First-principles data

Zr3PtS6Se2 (space group P3m1, No. 156), -1.5% biaxial strain in the (0001) plane
functional: MACE-MPA-0+D3(BJ) (machine-learned potential)
volume: 21.5 Å3/atom

BaGd2Se3 (space group C2/m, No. 12), -0.8% biaxial strain in the (100) plane
functional: PBEsol
lattice constant a: 7.322 Å
lattice parameter b: 4.151 Å
lattice parameter c: 10.52 Å
crystal density: 7.157 g/cm3
mean nearest-neighbor separation: 2.942 Å
distance from barium to the closest atom in its first coordination shell: 3.176 Å

Sr3In2O5Se (space group P4/mmm, No. 123)
functional: r2SCAN
remark: without LO-TO splitting
ω_max(Γ): 703 cm^-1

calcite-type AlBO3 (space group R-3c, No. 167)
functional: r2SCAN
crystal density: 3.606 g/cm3
mean nearest-neighbor separation: 1.488 Å
lattice constant a: 4.465 Å
lattice parameter c: 13.73 Å
⟨dNN⟩ (Al site, 6-fold coordination): 1.923 Å
measured: a = 4.464, c = 13.745 Å (diffraction)

CoCr2Se4 (space group C2/m, No. 12), +1.5% biaxial strain in the (001) plane
functional: MACE-MPA-0 (machine-learned potential)
elastic strain energy: 2.888 meV atom⁻¹
mean in-plane stress σ∥ (positive = tensile): 1.613 GPa

C2N4O4Te3 (space group C2/c, No. 15), at 1.5 GPa
functional: rVV10
volume: 16.0 Å3/atom

C10H16N2O8Pd (space group P1)
functional: rVV10
lattice constant a: 4.802 Å
lattice parameter b: 5.103 Å
lattice parameter c: 13.55 Å
crystal density: 2.097 g/cm3
mean nearest-neighbor separation: 1.149 Å
distance from carbon to the closest atom in its first coordination shell: 1.097 Å
measured: a = 4.886, b = 5.16, c = 13.365 Å (single crystal, 200 K, single-crystal X-ray diffraction, on the paper's own axes)

NaGaGeO4 (space group I-4, No. 82)
functional: PBEsol+D3(BJ)
remark: doubtful: it relaxed to a cell whose proportions differ from the given one's by over 8%
compression modulus: 46 GPa

ordered Hf0.5Ti0.5O2 (space group P-421m, No. 113), -0.5% biaxial strain in the (001) plane
functional: PBEsol
computed bandgap: 2.34 eV
measured: Hf0.5Ti0.5O2 (orthorhombic, Pbcn): optical gap 3.42 eV (film, annealed, indirect allowed transition, XPS Hf:Ti 0.38:0.62, optical absorption)

Ga5Al2N7 (space group Imm2, No. 44), Imm2 order with 43% unlike pairs
functional: SOGGA
remark: doubtful: it includes the strain energy of another functional's geometry
ΔHf: -0.85 eV per atom

Fe10CoNi (space group P-1, No. 2)
functional: HSE06
net spin moment: 2.64 μ_B/atom

PdS2 (space group Pnnm, No. 58), +3.6% biaxial strain in the (100) plane
functional: PBEsol
density of states N(E) averaged over approximately EF ± 0.2 eV: 0.574 states/eV per atom
elastic strain energy: 17.55 meV atom⁻¹
mean in-plane stress σ∥ (positive = tensile): 4.417 GPa

Cu2SiSe3 (space group Cm, No. 8)
functional: PBEsol
remark: doubtful: it relaxed to a cell whose proportions differ from the given one's by over 8%
computed bandgap: 0.00 eV

BeIn5O8 (space group F-43m)
functional: MACE-MPA-0 (machine-learned potential)
volume: 13.0 Å3/atom

TaMo2S3Se3 (space group Cm)
functional: rev-vdW-DF2
ΔHf: -0.90 eV per atom

Al4RuCo4Ni (space group P4/mmm)
functional: PET-OMat-S (machine-learned potential)
remark: without LO-TO splitting
ω_max(Γ): 373 cm^-1

Hf2NbGa (space group Cmcm, No. 63), on the lattice of Hf2NbAl
functional: LDA
density of states N(E) averaged over approximately EF ± 0.2 eV: 0.862 states/eV per atom

Pd5AuC2 (space group C2, No. 5)
functional: HSE06
density of states N(E) averaged over approximately EF ± 0.2 eV: 0.245 states/eV per atom

Li2HgGeS3Se (space group P1, No. 1), P1 order with 67% unlike pairs
functional: SevenNet-0 (machine-learned potential)
relative energy vs. Cm ordering: 2.353 meV atom⁻¹

CrPt2 (space group Immm, No. 71)
functional: r2SCAN+rVV10
remark: not the ground state; doubtful
volume: 13.8 Å3/atom

MgRuCuZn (space group Pmmm, No. 47), +1.2% biaxial strain in the (001) plane
functional: WC
volume: 13.8 Å3/atom

Pb2ScBiO6 (space group R-3, No. 148)
functional: PBEsol
conduction-band effective mass: 0.54 m_e

vacancy-ordered double perovskite Cs2PtCl6 (space group Fm-3m), +1.6% uniaxial strain along [110], other dimensions held
functional: evGW0@r2SCAN
computed bandgap: 5.09 eV
measured: unstrained Cs2PtCl6 (Fm-3m): optical gap 2.16 eV (powder)

CaCrRh2 (space group P4/mmm, No. 123), at 3 GPa
functional: PBEsol+DMFT
largest screened d-shell local moment in the paramagnetic phase: 2.324 μ_B
maximum equal-time d-shell moment: 2.914 μ_B

ClF (space group P21/c, No. 14)
functional: r2SCAN+D3(BJ)
remark: doubtful
lattice constant a: 6.157 Å

Mn3Se4 (space group Fd-3m, No. 227)
functional: PBEsol+SOC
net spin moment: 0.44 μ_B/atom

Ca2Zn2GeSn (space group P-6m2)
functional: PBEsol
crystal density: 4.998 g/cm3
mean nearest-neighbor separation: 2.767 Å
lattice constant a: 4.429 Å
lattice parameter c: 7.866 Å
⟨dNN⟩ (Ca site, 12-fold coordination): 3.226 Å

Co2Al (space group P63/mmc, No. 194)
functional: MACE-MPA-0 (machine-learned potential)
remark: without LO-TO splitting
ω_max(Γ): 357 cm^-1

Ge2Si7C (space group Imm2, No. 44)
functional: PBEsol
volume: 18.4 Å3/atom

Ag3TlZrS4 (space group P-43m, No. 215)
functional: HSE06
computed bandgap: 2.91 eV

Ag3AuCd2Ge2S4Se4 (space group C2, No. 5)
functional: PET-MAD-S 1.6 (machine-learned potential)
lowest zone-center optical phonon frequency (negative if imaginary): 19.00 cm^-1

SrCaBi4O8 (space group Cm, No. 8)
functional: rev-vdW-DF2
volume: 17.7 Å3/atom